Simulation summary

DFT (LDA) run on NiIrNbMg in F4̄3m finished: volume per atom = 14.4 Å³/atom
DFT-PBEsol run on Ni2CuAl3 in Cmmm (remark: without LO-TO splitting) finished: top zone-centre optical mode = 344 cm^-1
rVV10 run on MnCoNi4 in Pmm2, at 10 GPa finished: calculated VBM–CBM gap = 0.00 eV
DFT-r2SCAN run on Sc3SeS2 in Cmcm finished: density ρ = 4.074 g cm⁻³, average nearest-neighbour interatomic distance = 2.629 Å, a-axis lattice constant = 11.06 Å, lattice parameter b = 6.367 Å, lattice parameter c = 6.435 Å, average bond length from S to its 6 closest atoms = 2.640 Å
MACE-MPA-0 (machine-learned potential) run on NiRh₂ScB in P4/mmm, +1.5% biaxial strain in the (110) plane finished: ΔE vs. the undeformed cell = 4.677 meV/atom, mean biaxial stress (tension positive) = 3.722 GPa
DFT-HSE06 run on NaLiTeO4 in I-4 finished: volume per atom = 16.5 Å³/atom
DFT (LDA) run on Hf₃GeO₈ in P4̄3m finished: volume per atom = 10.3 Å³/atom
GFN1-xTB (tight binding) run on Sn2GeSi in C2, +1.2% uniaxial strain along [100] finished: minimum optical phonon frequency ω_min at the Γ point (imaginary modes negative) = 23.21 cm^-1
r2SCAN+D3(BJ) run on Zn₃BeO₄ in I4̄2m finished: volume per atom = 10.2 Å³/atom
MACE-MPA-0+D3(BJ) (machine-learned potential) run on CdPSe₃ in R3̄ finished: volume per atom = 24.5 Å³/atom
PBEsol+SOC run on CrPrO₃ in R3̄c finished: density of states within about 0.2 eV of the Fermi energy = 1.542 states/eV per atom, largest local spin magnetic moment μ_spin = 2.650 Bohr magnetons, largest single-atom μ_orb (magnitude) = 1.417 Bohr magnetons; vs measured: CrPrO3 (orthorhombic perovskite, Pnma): ordered moment 2.5 μB (for Cr, neutron diffraction)
optPBE-vdW run on Nb₃TiS₅Se₃ in P3m1 finished: formation energy from the elements = -1.13 eV atom⁻¹
PET-MAD-S 1.6 (machine-learned potential) run on CaHe2TiF6 in Fm-3m finished: formation energy from the elements = -3.09 eV atom⁻¹
DFT-HSE06 run on Zn₂YGe in P4/mmm, +0.8% biaxial strain in the (001) plane finished: volume per atom = 19.2 Å³/atom
MACE-MPA-0 (machine-learned potential) run on InAl4P5 in I-4m2 finished: bulk modulus K = 91 GPa
DFT-HSE06 run on SnV₆Sb in Pm3̄ finished: density of states within about 0.2 eV of the Fermi energy = 0.454 states/eV per atom
DFT-HSE06 run on Ga₂Au₂ScSr in P3̄m1 finished: volume per atom = 21.9 Å³/atom
DFT-PBEsol run on BaTiV2O8 in P-3m1 finished: stiffness matrix element C33 = 101.8 GPa, stiffness matrix element C44 = 29.85 GPa, ν (Hill average) = 0.308, longitudinal sound velocity v_l (polycrystalline) = 5.691 km s⁻¹, transverse elastic wave velocity in the polycrystal = 2.996 km s⁻¹, Debye temperature from elastic constants = 401.4 K
DFT-HSE06 run on Al₂SrS₂Se₂ in Cccm finished: ω_max(Γ) of the simulation cell = 487.5 cm^-1
TPSS run on ordered Hg₀.₇₅Zn₀.₂₅S in R3m (remark: doubtful: the gap is so narrow that the bands may be crossed or inverted) finished: calculated VBM–CBM gap = 0.03 eV
vdW-DF run on ordered Sc₀.₄In₀.₄Al₀.₂N in R3m finished: volume per atom = 12.0 Å³/atom
DFT-r2SCAN run on LiZn2ScSe4 in I-42m, at 1.5 GPa finished: volume per atom = 23.6 Å³/atom
HSEsol run on In₅N₂PAs₂ in R3m finished: calculated VBM–CBM gap = 0.00 eV
SG4 run on SnLi₂Se₃ in Imm2 finished: minimum optical phonon frequency ω_min at the Γ point (imaginary modes negative) = 38.67 cm^-1
DFT-HSE06 run on ordered K₀.₅Rb₀.₅MgAs in P4mm finished: calculated VBM–CBM gap = 1.84 eV
DFT-PBEsol run on Cu₂TaAg in P6̄m2 finished: stiffness matrix element C13 = 98.24 GPa, stiffness matrix element C33 = 241.2 GPa, stiffness matrix element C44 = 42.00 GPa, direction-averaged Drude plasma frequency = 5.928 eV, free-carrier plasma energy in the ab plane = 6.464 eV, ħω_p,c = 4.675 eV
SevenNet-l3i5 (machine-learned potential) run on ThAg₂Rb₂O₄ in C2/m (remark: without LO-TO splitting) finished: top zone-centre optical mode = 603 cm^-1
optB88-vdW run on MgTe in F4̄3m, -0.8% biaxial strain in the (001) plane finished: calculated smallest valence-to-conduction band gap at the same k-point = 2.473 eV; vs measured: unstrained MgTe (F-43m): band gap 3.5 eV (quoted in the Experimental column of Table 1)
DFT (LDA) run on Co₂B in I4/mcm, +0.8% biaxial strain in the (001) plane finished: total magnetic moment per atom = 0.56 μB per atom; vs measured: Co2B (I4/mcm): net moment 0.54 μB/atom (at a low temperature, by magnetometry, on a single crystal)
DFT-r2SCAN run on ordered In₀.₆Ga₀.₄P₀.₈Sb₀.₂ in R3m finished: volume per atom = 25.2 Å³/atom
vdW-DF2 run on TaNi₆Sb in Cmmm finished: calculated VBM–CBM gap = 0.00 eV
rVV10 run on ordered PtSe₁.₂Te₀.₈ in P3m1, at 2 GPa finished: volume per atom = 22.7 Å³/atom